[HSE06] KBaPS4 in Pnma: calculated band gap = 3.45 eV
[diffusion Monte Carlo on cohesion (with LDA's fixed nodes)] bixbyite yttrium oxide: DMC cohesive energy = 7.34 eV atom⁻¹; vs observed: cohesive energy 7.21 eV per atom (with the zero-point motion left in, extrapolated to 0 K, from enthalpies of formation and atomisation)
[HSE06+D3] ZrAsS in P4/nmm: calculated band gap = 0.00 eV
[r2SCAN+U] Li9Mn10O20 in P-1: volume = 9.5 Å^3/atom